DFT results

1. Pd2NiAu3Sn6 in No. 12, (1 0 0)-oriented surface, 10.8 Å thick: WC work function 4.12 eV
2. BaMg2AuSi in No. 107, substitutional Zn impurity at the Au site, sublattice concentration 1/5: rMS-RPBEl density of states within about 0.4 eV of the Fermi level 0.407 states/eV per atom
3. NbNiSi2 in No. 129: r²SCAN net magnetic moment 0.14 μB/atom
4. Sc6Sn2N in No. 225, (1 1 1)-oriented surface, 10.3 Å thick: HSE calculated band gap 0.00 eV
5. ordered Ga0.4Al0.6P in No. 5, (1 0 0)-oriented surface, 12.9 Å thick: PET-OMAD-S+D3(BJ) (machine-learned potential) surface energy 1.80 J/m2
6. BaPdAs in No. 187, (11-20)-oriented surface, 4.3 Å thick: r2SCAN+SOC surface energy 0.82 J/m2
7. La2Rh2Pd in No. 71, (1 0 0)-oriented surface, 4.6 Å thick: r²SCAN surface energy 1.12 J/m2
8. rhombohedral BaTiO3 in R3m: HISS calculated widest gap near the Fermi level 4.756 eV, calculated gap between filled and empty levels 4.756 eV; vs experimental value: BaTiO3 (tetragonal, P4mm): band gap 3.2 eV
9. ordered Hf0.75Zr0.25S1.75Se0.25 in No. 156, substitutional Sb impurity at the Hf site (site 2 of 3), sublattice concentration 1/12: r2SCAN+D3(BJ) substitution energy 4.79 eV
10. HfTi2N in Cmmm, Pb substituting for Ti, 1 in 18: GGA-PBEsol density of states within about 0.4 eV of the Fermi level 0.593 states/eV per atom
11. Y3Sc2 in No. 166, (11-20)-oriented surface, 3.4 Å thick: r2SCAN+SOC density of states within about 0.2 eV of the Fermi level 2.406 states/eV per atom
12. Ti3VC3N in No. 8: r2SCAN+SOC density of states within about 0.4 eV of the Fermi level 0.327 states/eV per atom
13. Zr4Ta2SiC4 in No. 12: GGA-PBEsol longitudinal speed of sound in a polycrystal 6.405 km/s, transverse speed of sound in a polycrystal 3.767 km/s, elastic Debye temperature 512.6 K
14. UNi2Si2 in No. 69: GGA-PBEsol lattice constant a 5.512 Å, lattice constant b 5.513 Å, lattice constant c 9.433 Å
15. anatase (TiO2): GGA-PBEsol volume 11.3 Å³/atom; vs experimental value: volume 12.01 Å³/atom (diffraction)
16. orthorhombic RuB2, substitutional Nb impurity at the Ru site, sublattice concentration 1/8: HSE substitution energy -0.14 eV